First-principles data

Calculations on ZrTiSi4 (space group No. 38) with DFT-PBEsol yield an electronic density of states near the Fermi level (within about 0.2 eV) of 0.235 states/eV per atom.
With DFT (LDA), we obtain for a neutral N_i center in ScN (space group No. 225) (32-atom cell) (remark: doubtful) an electronic density of states near the Fermi level (within about 0.4 eV) of 0.143 states/eV per atom.
With PBE+D3(BJ), we obtain for ZrTe2 (space group P-3m1) a heat of formation of -0.89 eV/atom. Experimentally, it has a formation enthalpy of -294.1 kJ/mol (powder, 298.15 K, fluorine combustion calorimetry).
Calculations on a neutral V_Li center (4-fold site) in NaLi3H8N4 (space group No. 82) (32-atom cell) with DFT-PBEsol yield a total spin moment per cell of 1 μ_B and a highest spin magnetic moment among all atomic sites of 0.044 μ_B.
With DFT-PBEsol, we obtain for an As_Se center in CdSe (space group No. 36) (under -0.8% of biaxial strain in the (11-20) plane, 25% As) a lattice constant a of 4.270 Å, a b of 7.402 Å, a cell length c of 6.975 Å, an average nearest-neighbor distance at the 4-coordinate dopant site of 2.586 Å and a relative change in mean atomic volume of -1.498 %.
Calculations on MoPtNi (space group No. 44) with DFT-PBE yield an electronic density of states near the Fermi level (within about 0.2 eV) of 0.673 states/eV per atom and an average electron speed at the Fermi level of 4.225 10⁵ m/s.
Calculations on the Ti2N (001) surface (space group No. 141) (4.4 Å film) with RPBE yield an electronic density of states near the Fermi level (within about 0.2 eV) of 0.554 states/eV per atom.
With DFT-PBE, we obtain for a film with its surfaces parallel to the (111) planes of W (about 7 Å thick) a vacuum work function of 4.28 eV.
With DFT-PBEsol, we obtain for Zn substituting for In in Hf2InC MAX phase (space group P63/mmc) (1 in 8) a lattice constant a of 3.279 Å, a cell length c of 14.67 Å, an average nearest-neighbor distance at the 12-coordinate dopant site of 3.172 Å and a relative change in mean atomic volume of -0.696 %.
With DFT-r2SCAN, we obtain for a neutral Al vacancy (site 1 of 4) in Al4N2SbP (space group Pm) (32-atom cell) an electronic density of states near the Fermi level (within about 0.4 eV) of 0.155 states/eV per atom.
With DFT-PBE, we obtain for the L12-ordered Fe3Pt (111) surface (8.6 Å film) a total magnetic moment per atom of 2.20 μ_B/atom.
With DFT-PBE, we obtain for a sheet of SnGe3C4 an EA of 2.73 eV.
With PET-OMat-S+D3(BJ) (machine-learned potential), we obtain for Ge substituting for As (next to 4 Ga) in Ga5AlP3As3 (space group P1) (1 in 9) a ΔE_sub of 1.11 eV.
Calculations on the Mg3ZnO4 (010) surface (space group No. 12) (4.5 Å film) with RPBE yield a valence band maximum below the vacuum level of 4.07 eV.
Calculations on brownmillerite-type Sr2In2O5 with DFT (LDA) (remark: doubtful: it includes the strain energy of another functional's geometry) yield a heat of formation of -2.39 eV/atom.
Calculations on La2FeCoSi2 (space group No. 115) with DFT-PBE yield a lattice constant a of 4.032 Å and a cell length c of 7.393 Å.
With HSE06@PBE, we obtain for rock-salt BaTe a calculated Eg of 2.30 eV.
Calculations on Sn2Si5C5 (space group No. 8) with DFT-PBEsol yield a cell volume per atom of 18.1 Å^3/atom.
With DFT-PBEsol, we obtain for the WMo2 (100) surface (space group No. 69) (4.7 Å film) a surface formation energy of 3.96 J/m^2.
With DFT-PBEsol, we obtain for Sc2Nb2AlGa3Sb4 (space group No. 8) a heat of formation of -0.34 eV/atom.
With DFT-PBEsol, we obtain for the AlInCO (11-20) surface (space group No. 156) (3.5 Å film) a valence band maximum below the vacuum level of 5.37 eV.
Calculations on a film with its surfaces parallel to the (100) planes of TiO2 (about 9 Å thick, with S for the outermost O) with r2SCAN+rVV10 yield a valence band maximum below the vacuum level of 6.55 eV.
Calculations on Cs3RbCl2Br2 (space group No. 139) with PBE+D3 yield an incompressibility of 11 GPa.
With DFT-PBE, we obtain for an Al_In center in rock-salt InSe (space group No. 225) (1 in 16) a lattice constant a of 5.906 Å, an average nearest-neighbor distance at the 6-coordinate dopant site of 2.678 Å and a relative change in mean atomic volume of -0.733 %.
Calculations on the HfMo2Si6 (001) surface (space group No. 21) (13.0 Å film) with DFT-r2SCAN yield an average nearest-neighbour interatomic distance of 2.524 Å, a height difference between the highest and lowest nuclei in the film of 11.02 Å and a minimum interatomic distance of 2.458 Å.
Calculations on Bi substituting for Te in Mo2S3Te (space group P3m1) (1 in 4) with DFT-r2SCAN (remark: doubtful: it includes the strain energy of another functional's geometry) yield a ΔE_sub of 1.32 eV.
With DFT-PBEsol, we obtain for a neutral O_i center in L12 TiPd3 (space group No. 221) (32-atom cell, Ti-rich) an energy of formation of -0.66 eV.
With PET-OMAD-S (machine-learned potential), we obtain for a neutral Pt_Br center in PtPBr (space group No. 156) (27-atom cell, from the pure elements) (remark: doubtful: it includes the strain energy of another functional's geometry) an energy of formation of 2.31 eV.
With BLYP, we obtain for the Ti2HfCN2 (010) surface (space group No. 44) (6.5 Å film) an electronic density of states near the Fermi level (within about 0.2 eV) of 0.350 states/eV per atom.
Calculations on the L10 AuCu (110) surface (12.3 Å film) with PET-OMAD-S (machine-learned potential) yield a surface formation energy of 1.42 J/m^2.
Calculations on the Ga2S3 (11-20) surface (space group No. 148) (9.3 Å film) with DFT-PBE (remark: doubtful: the cells may differ in a second way, such as a distortion that only some of them made, so their differences needn't come from the stated change) yield a valence band maximum below the vacuum level of 6.31 eV.
With PBE+D3(BJ), we obtain for Sr2Al3InS8 (space group No. 6) (remark: doubtful) a hole effective mass (harmonic mean over directions) of 0.958 m0.